With revTPSS, we obtain for NbAs (I4₁md) a volume per atom of 17.3 Å³ per atom. Experimentally, it has a volume of 17.39 Å³/atom (diffraction).
Calculations on Li2AgSn (F-43m) with DFT-PBE yield a volume per atom of 17.9 Å³ per atom. In experiments on it, the volume is 17.58 Å³/atom (diffraction).
Calculations on HoCo₄Sn₁₂ (Im-3) with DFT-PBE yield a volume per atom of 23.1 Å³ per atom.
With DFT-r2SCAN, we obtain for Au5CuSn6 (P-3m1) a volume per atom of 22.2 Å³ per atom.
With DFT-PBE, we obtain for AlIn₂GaO₆ (R3) a volume per atom of 11.0 Å³ per atom.
Calculations on Be₄AgZn (F-43m) with PW91 yield a volume per atom of 10.5 Å³ per atom.
With DFT-PBEsol, we obtain for V2RuFe (P4/mmm) (-1.6% biaxial strain in the (100) plane) a volume per atom of 12.2 Å³ per atom.
Calculations on LiNbS₃ (P4mm) with DFT-PBE (remark: doubtful: it relaxed to a cell whose proportions differ from the given one's by over 8%) yield a volume per atom of 27.7 Å³ per atom.
With MACE-MPA-0 (machine-learned potential), we obtain for CaPbRu₂O₆ (P4/mmm) a volume per atom of 12.5 Å³ per atom.
Calculations on Cu₃Ga (Pm-3m) with DFT-PBEsol yield a volume per atom of 12.0 Å³ per atom.
Calculations on Ta₂CSi (Pmmn) (at p = 12 GPa) with PET-MAD-S 1.6 (machine-learned potential) yield a volume per atom of 13.1 Å³ per atom.
With PET-OMat-S (machine-learned potential), we obtain for ZrTeSe₄ (Cmmm) (at p = 1.5 GPa) a volume per atom of 28.0 Å³ per atom.
With MACE-MPA-0 (machine-learned potential), we obtain for Cs₂InYBr₆ (Fm-3m) a volume per atom of 43.9 Å³ per atom.
With DFT-PBE, we obtain for Pd₃Co₃Sn₂ (R-3m) a volume per atom of 15.1 Å³ per atom.
With SevenNet-0 (machine-learned potential), we obtain for cubic ZrO₂ a volume per atom of 11.4 Å³ per atom. When ZrO2 (Fm-3m) is measured, the volume is 10.99 Å³/atom (diffraction).
With PET-OMAD-S (machine-learned potential), we obtain for NaLiNb₂O₆ (R3) ((10-10)-plane biaxial strain: -0.5%) a volume per atom of 11.3 Å³ per atom.